{"compound": "SnCaNa2STe3", "space_group": "No. 8", "method": "DFT-PBEsol", "shear modulus (VRH average) [GPa]": 3.59, "polycrystalline Young's modulus (Hill) [GPa]": 9.91, "Poisson's ratio (Voigt–Reuss–Hill average)": 0.381, "polycrystalline longitudinal sound velocity [km s⁻¹]": 2.290, "v_t (polycrystal) [km s⁻¹]": 1.005}
{"compound": "MgSrBaAs2", "space_group": "No. 36", "system": "at 0.5 GPa", "method": "SG4", "theoretical minimum direct band gap [eV]": 1.014}
{"compound": "PdPtNi2GeSi", "space_group": "P4mm", "method": "DFT-r2SCAN", "atomic volume [Å^3/atom]": 13.1}
{"compound": "AuLi2Cl", "space_group": "No. 225", "method": "DFT (LDA)", "ΔH_f [eV atom⁻¹]": -0.84}
{"compound": "MnGe4S2Se3", "space_group": "No. 160", "method": "DFT-PBEsol", "remark": "not the ground state; doubtful: the gap is so narrow that the bands may be inverted", "harmonic mean of the directional hole effective masses [mₑ]": 0.266}
{"compound": "TiVW6", "space_group": "P4/mmm", "method": "r2SCAN+SOC", "atomic volume [Å^3/atom]": 15.5}
{"compound": "Cu2IrAg", "space_group": "P4/mmm", "method": "DFT-PBEsol", "remark": "doubtful", "mean Fermi speed [10⁵ m/s]": 4.658}
{"compound": "Bi2Li5Cs", "space_group": "No. 156", "method": "DFT (LDA)", "theoretical E_g [eV]": 0.00}
{"compound": "YCr2Ga2C", "space_group": "P4/mmm", "method": "optB88-vdW+SOC", "mean density of states in a window of roughly ±0.2 eV centred on E_F [states/eV per atom]": 0.660, "largest single-site spin moment (m_max) [Bohr magnetons]": 1.371, "maximum absolute m_orb over all atomic sites [Bohr magnetons]": 0.016}
{"compound": "RbKZn2P2", "space_group": "P-3m1", "method": "DFT (LDA)", "atomic volume [Å^3/atom]": 23.7}
{"compound": "D03 AlCu3", "system": "uniaxial strain ∥ [001]: +1%", "method": "DFT-r2SCAN", "D_calc [g/cm3]": 7.466, "average nearest-neighbour interatomic distance [Å]": 2.505, "shortest Cu–neighbor distance in the first coordination shell [Å]": 2.505, "maximum distance from Cu to its first-shell neighbors [Å]": 2.505, "strain averaged over the two transverse directions [%]": -0.429}
{"compound": "IrSr2H5", "space_group": "No. 107", "system": "uniaxial strain ∥ [001]: +1.2%", "method": "DFT (LDA)", "energy difference ΔE with respect to the unstrained lattice [meV atom⁻¹]": 0.521, "uniaxial tensile stress (negative in compression) [GPa]": 1.067}
{"compound": "Au2RbCs3As2", "space_group": "No. 6", "method": "MACE-MPA-0 (machine-learned potential)", "remark": "doubtful: it relaxed to a cell whose proportions differ from the given one's by over 8%", "bulk modulus K [GPa]": 15}
{"compound": "Ru4CaSr3P4", "space_group": "No. 107", "method": "optB88-vdW", "remark": "doubtful: the cell and its end members may not have kept one structure", "energy of mixing ΔE_mix (reference states: SrRuP and CaRuP, both in space group P4/nmm) [meV atom⁻¹]": 6.793}
{"compound": "Sn3S4Se2", "space_group": "No. 12", "system": "uniaxial strain ∥ [010]: -4.5%", "method": "rVV10", "theoretical minimum direct band gap [eV]": 0.838}
{"compound": "Al2Ca2SrAs4", "space_group": "No. 12", "method": "HISS", "electron band mass [mₑ]": 0.33}
{"compound": "SrCaF2", "space_group": "No. 166", "method": "DFT-r2SCAN", "remark": "without LO-TO splitting", "highest optical phonon frequency at Γ [cm^-1]": 296}
{"compound": "NaYO2", "space_group": "No. 12", "method": "B1WC", "theoretical minimum direct band gap [eV]": 5.812}
{"compound": "CdGeP2 chalcopyrite", "method": "DFT (LDA)", "remark": "without LO-TO splitting", "highest optical phonon frequency at Γ [cm^-1]": 386}
{"compound": "ZnS", "space_group": "No. 156", "method": "DFT-r2SCAN", "remark": "without LO-TO splitting", "highest optical phonon frequency at Γ [cm^-1]": 342, "experiment": "ZnS (F-43m): highest zone-centre phonon = 277.5 cm⁻¹ (16 K, Raman scattering)"}
{"compound": "SnSeTe", "space_group": "No. 164", "system": "+1.5% biaxial strain parallel to (0001)", "method": "HISS", "theoretical E_g [eV]": 0.00}
{"compound": "SnGeSi", "space_group": "P-3m1", "system": "+4.5% biaxial strain in the (0001) plane", "method": "HLE17", "mean density of states in a window of roughly ±0.2 eV centred on E_F [states/eV per atom]": 0.062}
{"compound": "Co2NbTaGe2", "space_group": "No. 115", "method": "SevenNet-0 (machine-learned potential)", "atomic volume [Å^3/atom]": 15.9}
{"compound": "Zn3PbSe3Te", "space_group": "No. 25", "method": "PET-OMAD-S (machine-learned potential)", "lowest zone-center optical phonon frequency (negative if imaginary) [cm^-1]": 12.28}